Computed values

According to r²SCAN+rVV10, K2TeI6 (potassium hexaiodotellurate(IV)) (P21/c, No. 14) has a volume of 41.1 Å³ per atom. According to r²SCAN+rVV10, Pb3SnTe4 (P4/mmm, No. 123) has a volume of 33.6 Å³ per atom. At the DFT (r2SCAN) level, Li2MgHfO4 (I-4m2, No. 119) shows a volume of 9.8 Å³ per atom. In the lab, Ba2SnO4 (I4/mmm) shows a volume of 16.17 Å³/atom (diffraction). At the DFT (r2SCAN) level, K2NiF4-type dibarium stannate shows a volume of 16.4 Å³ per atom. According to r²SCAN+rVV10, CdAlSbS (R3m) has a volume of 27.0 Å³ per atom. At the rev-vdW-DF2 level, LaI4 (P-1, No. 2) shows a volume of 42.2 Å³ per atom. When Na2Ca2Ta3O10 (I4/mmm) is measured, the volume is 12.73 Å³/atom (diffraction). According to DFT (r2SCAN), Na2Ca2Ta3O10 (I4/mmm, No. 139) has a volume of 13.0 Å³ per atom. Experimentally, NaPN2 (I-42d) has a volume of 10.78 Å³/atom (diffraction). According to DFT (r2SCAN), chalcopyrite NaPN2 has a volume of 10.7 Å³ per atom. According to DFT (r2SCAN), LiCu2AsS4 (I-42m) has a volume of 18.8 Å³ per atom. Experimentally, TeO3 (R-3c) has a volume of 11.27 Å³/atom (diffraction). According to r²SCAN+rVV10, beta-tellurium(VI) oxide has a volume of 11.3 Å³ per atom. According to DFT (r2SCAN), Mn4Sb3As (P-6m2, No. 187) has a volume of 20.6 Å³ per atom. According to DFT (r2SCAN), Na3BiO3 (I-43m, No. 217) has a volume of 15.8 Å³ per atom. Experimentally, U3O8(OH)2 (P-1) has a volume of 14.16 Å³/atom (diffraction). According to DFT (r2SCAN), U3O8(OH)2 (P-1) has a volume of 14.4 Å³ per atom. At the DFT (r2SCAN) level, La2GdO3 (P-3m1) shows a volume of 16.2 Å³ per atom. At the hybrid DFT (HSE06) level, Ca2MnWO6 (R3) shows a volume of 12.4 Å³ per atom. According to r²SCAN+rVV10, Zn3MnS4 (P3m1, No. 156) has a volume of 19.8 Å³ per atom. When ZrGeO4 (I41/a) is measured, the volume is 10.41 Å³/atom (diffraction). At the DFT (r2SCAN) level, scheelite-type zirconium orthogermanate shows a volume of 10.5 Å³ per atom. At the DFT (r2SCAN) level, Hf2S (dihafnium sulfide) (P63/mmc, No. 194) shows a volume of 19.4 Å³ per atom. In the lab, SnO2 (P42/mnm) shows a volume of 11.91 Å³/atom (diffraction). According to r²SCAN+rVV10, rutile SnO2 (P42/mnm) has a volume of 12.0 Å³ per atom. According to r²SCAN+rVV10, Au2I3Cl (P-1, No. 2) has a volume of 33.6 Å³ per atom. When Li2CN2 (I4/mmm) is measured, the volume is 11.78 Å³/atom (diffraction). According to r²SCAN+rVV10, Li2CN2 (lithium carbodiimide) (I4/mmm, No. 139) has a volume of 11.5 Å³ per atom. According to hybrid DFT (HSE06), AuInSe2 (Fdd2, No. 43) has a volume of 28.5 Å³ per atom. At the DFT (r2SCAN) level, MgAl2Se2S2 (R-3m, No. 166) shows a volume of 23.1 Å³ per atom. At the DFT (r2SCAN) level, CaMgAsF (P4/nmm, No. 129) shows a volume of 18.8 Å³ per atom.